crystal	space group	system	theory	V/N [Å³ per atom]	experiment
YCl	R-3m	-	HSE03	31.1	-
HfSi2	P6222	-	HSE06	16.0	HfSi2 (Cmcm): volume = 16.23 Å³/atom (diffraction)
TiWVC3	P3m1, no. 156	under biaxial strain of -0.5% in the (10-10) plane	r²SCAN	9.7	-
TiNi2Al3	P4/mmm	-	MACE-MPA-0 (machine-learned potential)	13.4	-
MgVGe	P4/nmm, no. 129	under 4 GPa	LDA	15.3	-
ordered AlP0.75As0.25	P3m1, no. 156	-	SevenNet-l3i5+D3(BJ) (machine-learned potential)	20.8	-
Ba2AgCu	R3m, no. 160	under biaxial strain of -2% in the (11-20) plane	BEEF-vdW	39.1	-
CaMgBiH	P4/nmm	-	rSCAN	22.1	-
cubic perovskite AgTaO3	-	-	PET-OMAD-S (machine-learned potential)	12.3	AgTaO3 (R3c): volume = 12.10 Å³/atom (diffraction)
Ca2MgTe3	Immm	-	HSE06	30.4	-
Ag4AuSn	C2	-3.6% uniaxial strain along [001]	r²SCAN	18.1	-
LuInOSe2	P4/nmm, no. 129	-	AM05	20.4	-